DFT results

- 3R-silver indium oxide, -1.6% (11-20) biaxial strain: r2SCAN meta-GGA average volume per atom 14.6 Å3/atom [observed: unstrained AgInO2 (R-3m): volume = 14.63 Å³/atom (diffraction)]